Computed values

| compound | symmetry | system | functional | result | experiment |
|---|---|---|---|---|---|
| orthorhombic Mg₂HgF₆ | Pmn2₁ | - | HSE | calculated Eg^dir 3.88 eV | - |
| monoclinic Fe₂O₃ (iron(III) oxide) | C2/c | - | r²SCAN+U | volume 10.9 Å^3/atom | volume 10.07 Å³/atom (293 K, diffraction) |
| KNH2 | P21/m | gap: G0W0, wavelength: 589, thickness: 500 | r²SCAN with independent particles and G0W0's gap, at long wavelengths | zero-frequency IPA refractive index n(0) 1.53; long-wavelength birefringence in the independent-particle approximation 0.057 | - |
| tetragonal CsTaO₂F₂ | P4/mmm | - | r²SCAN+rVV10 | volume 16.7 Å^3/atom | - |
| orthorhombic BaLu₂ZnO₅ | Immm | - | r²SCAN | ρ_calc 8.72 g cm⁻³; formation energy with respect to competing phases 45 meV atom⁻¹; energy of cohesion 6.04 eV per atom | - |
| LaCoGa | P4/nmm | - | r²SCAN | maximum local magnetic moment 1.47 μB; μ_0M_s 0.00 T; absolute value of the spin polarization at EF 0.0 %; energy gain of the FM state over the most stable alternative spin configuration -34.3 meV per magnetic atom | - |
| orthorhombic NiFeCrO₄ | Imma | - | r²SCAN | volume 10.1 Å^3/atom | - |
| Cu2CoSnS4 | I-42m | - | a test of r²SCAN's magnetic order (no splitting calculated) | mean AM spin splitting at the HSE06 level 0.000 eV | - |